DFT results

compound & space group & theory & remark & isotropic shear modulus [GPa] & isotropic modulus of elasticity E [GPa] & Poisson's ratio (polycrystalline average) & c11 [GPa] & c12 [GPa] & c13 [GPa] & expt. \\
\hline
ferroselite (iron diselenide) & - & r2SCANh & - & 103 & 239 & 0.160 & 258 & 35.2 & 70.5 & - \\
half-Heusler CoHfSb & - & rev-vdW-DF2 & - & 84.1 & 212 & 0.261 & 284 & 80.2 & 80.2 & Young's modulus 192 GPa (half-Heusler, polycrystal, spark plasma sintered, PEM) \\
BrCuSe3 & No. 53 & OFR2 & - & 11.2 & 28.8 & 0.283 & 77.0 & 11.8 & 23.0 & - \\
brucite Mg(OH)2 & P-3m1 & revTPSS & - & 38.6 & 91.1 & 0.180 & 159 & 45.8 & 9.7 & shear modulus 33.4 GPa (Brillouin elastic constants), C11 156.7 GPa (brucite, trigonal, single crystal, 300 K, Brillouin scattering), C12 44.4 GPa (brucite (CdI2-type, trigonal), single crystal, 300 K, Brillouin spectroscopy), C13 12 GPa (brucite, trigonal, single crystal, 300 K, Brillouin scattering) \\
rhombohedral praseodymium aluminate & - & MS2 & - & 130 & 322 & 0.239 & 386 & 133 & 96.6 & - \\
nickel(II) oxide & No. 225 & vdW-DF2 & - & 74.5 & 194 & 0.303 & 280 & 107 & 107 & shear modulus 90.77 GPa (single crystal, 298 K), Young's modulus 231.9 GPa (single crystal, 298 K), Poisson's ratio 0.28 (single crystal, 298 K), C11 271 GPa (298 K, ultrasonic), C12 125 GPa (NaCl-type, 296 K) \\
alpha-BiB3O6 & C2 & revPBE & it relaxed far from the starting structure & 23.3 & 60.0 & 0.288 & 138 & 66.4 & 55.6 & - \\
zircon erbium orthovanadate & - & optB86b-vdW & - & 53.9 & 144 & 0.334 & 265 & 54.0 & 88.7 & C11 256.6 GPa (Brillouin scattering), C12 53 GPa (Brillouin scattering), C13 79 GPa (Brillouin scattering) \\
cubic sodium chlorate & - & vdW-DF2 & - & 16.2 & 41.2 & 0.275 & 58.1 & 16.8 & 16.8 & shear modulus 13.56 GPa (cubic, 298 K, Hill average of single-crystal constants, resonance), Poisson's ratio 0.271 (cubic, 298 K, Hill average of single-crystal constants, ultrasonic pulse), C11 61.5 GPa (77 K, ultrasonic pulse superposition), C12 14.1 GPa (single crystal, 293 K, ultrasonic) \\
YCu2 & Imma & DFT-PBEsol & - & 22.9 & 63.5 & 0.387 & 145 & 66.7 & 97.9 & - \\
RhSb3 & Im-3 & r2SCANh & - & 63.9 & 158 & 0.239 & 203 & 50.0 & 50.0 & - \\
monticellite (calcium magnesium orthosilicate) & No. 62 & r2SCAN+rVV10 & - & 59.6 & 152 & 0.277 & 158 & 84.0 & 63.8 & shear modulus 55.2 GPa (monticellite (olivine), single crystal, 298 K, isotropic average) \\
TmZn & Pm-3m & BEEF-vdW & - & 34.8 & 88.5 & 0.272 & 93.2 & 50.3 & 50.3 & shear modulus 38.1 GPa (single crystal, 300 K, Hill average of measured single-crystal elastic constants), Young's modulus 97 GPa (single crystal, 300 K, Hill average of measured single-crystal elastic constants), Poisson's ratio 0.27 (single crystal, 300 K, Hill average of measured single-crystal elastic constants), C11 103 GPa (300 K), C12 55.23 GPa (300 K) \\
normal spinel magnesium aluminum oxide & - & vdW-DF-cx & - & 97.6 & 250 & 0.278 & 262 & 150 & 150 & shear modulus 108.2 GPa (300 K), Young's modulus 250 GPa (ceramic), Poisson's ratio 0.26 (spinel, ceramic, Raytran spinel), C11 279 GPa (cubic, single crystal), C12 155.4 GPa (spinel, single crystal, 298 K, adiabatic, synthetic crystal, ultrasonic pulse-echo-overlap) \\
portlandite (slaked lime) & - & r2SCAN+D3 & - & 25.1 & 62.9 & 0.255 & 113 & 36.6 & 15.7 & shear modulus 20.9 GPa (single crystal, Brillouin scattering), Young's modulus 52.2 GPa (single crystal, Brillouin scattering), Poisson's ratio 0.225 (portlandite, polycrystal average from single-crystal elastic constants, Brillouin spectroscopy), C11 102 GPa (single crystal, Brillouin scattering), C12 32 GPa (portlandite, single crystal, Brillouin spectroscopy), C13 8.9 GPa (single crystal, Brillouin scattering) \\
yttrium iron garnet (YIG) & - & PBE+U & - & 68.2 & 177 & 0.298 & 237 & 101 & 101 & shear modulus 78.33 GPa (garnet, 293 K, Hill average of single-crystal elastic constants, ultrasonic pulse), Young's modulus 200.6 GPa (garnet, 298 K, Hill average of single-crystal stiffnesses), Poisson's ratio 0.29, C11 269 GPa (garnet, single crystal, 298 K), C12 110.6 GPa (garnet, 298 K) \\
tetragonal dimolybdenum nitride & - & r2SCAN0 & - & 100 & 275 & 0.371 & 606 & 179 & 299 & Mo2N (fcc, Fm-3m): Young's modulus 401 GPa (film, nanoindentation) \\
corundum-type Ti2O3 & R-3c & LAK & - & 87.3 & 229 & 0.314 & 330 & 131 & 166 & shear modulus 94.5 GPa, Poisson's ratio 0.302 (α-Al2O3 type, 296 K, Hill average of single-crystal constants, ultrasonic pulse) \\
eta-Ni3Ti & No. 194 & MS2 & - & 113 & 290 & 0.279 & 382 & 148 & 125 & - \\
niningerite (magnesium sulphide) & - & DFT-r2SCAN & - & 58.0 & 140 & 0.210 & 153 & 44.7 & 44.7 & - \\
yttrium chromate(V) & No. 141 & DFT-PBE & - & 45.3 & 121 & 0.337 & 205 & 53.4 & 84.4 & - \\
chlorargyrite (silver(I) chloride) & - & BLYP & - & 6.02 & 17.1 & 0.418 & 39.8 & 32.5 & 32.5 & shear modulus 8.1 GPa (rock salt, 300 K, Hill average of single-crystal constants, ultrasonic pulse), Young's modulus 19.99 GPa (single crystal), Poisson's ratio 0.413 (rock salt, 300 K, Hill average of single-crystal constants, ultrasonic pulse), C11 60.1 GPa (NaCl type, single crystal, 298 K), C12 36.4 GPa (rock-salt, single crystal, 300 K) \\
ZrSiS & P4/nmm & r2SCAN0 & - & 105 & 253 & 0.206 & 299 & 69.6 & 78.4 & - \\